Calculated properties

NiPt2Pd (space group P4/mmm) | DFT (PBEsol) | volume 13.8 A^3/atom
In2GaNAs2 (space group P3m1, No. 156) | SevenNet-l3i5 (machine-learned potential) | volume 23.0 A^3/atom
r-BN (space group R3m), at 1 GPa | DFT-LDA | volume 8.3 A^3/atom; vs measured: BN (F-43m) at ambient pressure: volume 5.91 Å³/atom (diffraction)
Ta4BN (space group I-4m2, No. 119) | DFT (PBEsol) | volume 13.9 A^3/atom
AlB4N5 (space group R3m, No. 160), under 5 GPa | GFN1-xTB (tight binding) | volume 6.8 A^3/atom
ordered NbAs0.25P0.75 (space group Pmm2, No. 25), -3% (001) biaxial strain | PET-MAD-S 1.6 (machine-learned potential) | volume 15.9 A^3/atom
LaPtIn3 (space group I4mm, No. 107), +2% (001) biaxial strain | PET-OMAD-S (machine-learned potential) (remark: doubtful: it relaxed to a cell whose proportions differ from the given one's by over 8%) | volume 24.6 A^3/atom
ordered Hf0.5Ti0.5Te3 (space group Pm, No. 6) | HSE06+D3(BJ) | volume 25.8 A^3/atom